Computed values

When TaAl (P213) is calculated with DFT-PBEsol, the average volume per atom is 16.9 Å^3/atom. We ran vdW-DF on Ca4AsTe2Cl (I4/mmm) (remark: doubtful) and found that its reciprocal of the direction-averaged inverse hole effective mass is 0.754 m0. When cubic Al3La (Pm-3m) is calculated with DFT-r2SCAN, the total EPC strength λ is 0.531 and the conduction-electron mean free path at 300 K is 8.134 nm. We ran rev-vdW-DF2 on trigonal VMgCaI6 (P312) and found that its maximum site-projected spin moment is 2.579 μB. We ran PET-OMat-S (machine-learned potential) on tetragonal FeSr2O2F2 (I4/mmm) (-2.4% uniaxial strain along [110]) and found that its E_strain is 4.704 meV/atom and its axial stress under uniaxial loading (tensile positive) is -4.092 GPa. When BaZn2Ni (R-3m) is calculated with MACE-MPA-0 (machine-learned potential), the Hill shear modulus is 20.28 GPa, the E_VRH is 53.14 GPa, the elastic modulus C11 is 103.3 GPa, the elastic modulus C12 is 38.23 GPa, the elastic modulus C13 is 18.99 GPa and the elastic modulus C33 is 72.45 GPa. We ran PET-OMAD-S (machine-learned potential) on trigonal SnCsSb (P3m1) (remark: doubtful: it relaxed to a cell whose proportions differ from the given one's by over 8%) and found that its Hill shear modulus is 10.68 GPa, its E_VRH is 27.36 GPa, its elastic modulus C11 is 41.57 GPa, its elastic modulus C12 is 22.06 GPa, its elastic modulus C13 is 10.67 GPa and its elastic modulus C33 is 26.47 GPa. We ran HISS on trigonal CdCo2Ge2 (P-3m1) (remark: without LO-TO splitting) and found that its highest optical phonon frequency at Γ is 306 cm^-1. We ran DFT-HSE06 on monoclinic Ga2BAlN3Sb (Pm) and found that its E_f is -0.30 eV atom⁻¹. We ran PET-OMAD-S (machine-learned potential) on Pb3ZnSe2Te2 (Amm2) (remark: without LO-TO splitting) and found that its highest optical phonon frequency at Γ is 161 cm^-1. When cubic GaCo2Ta (Fm-3m) is calculated with PBEsol+SOC, the average DOS within approximately ±0.2 eV of the Fermi level is 0.455 states/eV per atom, the maximum site-projected spin moment is 0.973 μB and the maximum absolute site-resolved orbital moment m_orb is 0.057 μB. We ran DFT (LDA) on tetragonal GaAlBaTe4 (P-42m) and found that its polycrystalline P-wave velocity is 3.011 km/s, its S-wave velocity of the polycrystalline material is 1.705 km/s and its Debye temperature (elastic) is 176.7 K. We ran DFT-HSE06 on cubic AlBa3O (Pm-3m) (remark: without LO-TO splitting) and found that its highest optical phonon frequency at Γ is 156 cm^-1. When orthorhombic OsK2O2Br3Cl (Fmm2) is calculated with DFT (LDA), the average electronic part of the relative permittivity is 3.853 and the long-wavelength refractive index n∞ averaged over polarisation directions is 1.963. When trigonal Ti6O (P-31m) (+2% biaxial strain in the (11-20) plane) is calculated with DFT (LDA), the calculated bandgap is 0.00 eV. When tetragonal SnZnBaSi2 (I-4m2) is calculated with DFT (LDA) (remark: doubtful: it includes the strain energy of another functional's geometry), the E_f is -0.19 eV atom⁻¹. We ran PET-OMat-S (machine-learned potential) on rhombohedral ordered Hg0.4Cd0.6S0.8Se0.2 (R3m) (+3% biaxial strain in the (0001) plane) and found that its wavenumber of the lowest-lying optical phonon at the Brillouin zone centre (negative if imaginary) is 22.18 cm^-1. We ran MACE-MPA-0 (machine-learned potential) on hexagonal RbC (P-62m) and found that its average volume per atom is 27.3 Å^3/atom. When orthorhombic Mo2NbC2N (Amm2) is calculated with DFT-r2SCAN, the Debye temperature (elastic) is 793.7 K. When orthorhombic CuNb (Cmcm) is calculated with DFT-PBEsol, the bulk resistivity at room temperature is 27.2 μΩ-cm. When trigonal ordered Zr0.5Ti0.5SeTe (P3m1) is calculated with r²SCAN+D3(BJ), the average volume per atom is 26.4 Å^3/atom. We ran DFT (LDA) on rhombohedral ordered In0.8Al0.2P (R3m) (on the lattice of In4AlAs5) and found that its calculated bandgap is 0.16 eV. In the lab, In0.8Al0.2P (P63mc) shows a band gap of 1.8 eV (nanostructure, 300 K, broad cathodoluminescence peak assigned to the shell). We ran DFT-HSE06 on monoclinic AlCoLa (C2/m) and found that its average DOS within approximately ±0.2 eV of the Fermi level is 0.376 states/eV per atom. We ran MACE-MPA-0 (machine-learned potential) on orthorhombic FeNiCo (Imm2) and found that its Hill shear modulus is 72.15 GPa, its E_VRH is 189.9 GPa, its Poisson's ratio (Hill) is 0.316, its polycrystalline P-wave velocity is 5.609 km/s, its S-wave velocity of the polycrystalline material is 2.910 km/s and its Debye temperature (elastic) is 432.5 K. In the lab, FeNiCo (alloy, Fm-3m) shows a shear modulus of 65 GPa (isotropic average from single-crystal sound velocities). In the lab, FeNiCo (Fm-3m) shows a Poisson's ratio of 0.35 (polycrystal). In the lab, FeNiCo (fcc, Fm-3m) shows a Young's modulus of 162.3 GPa (tensile test).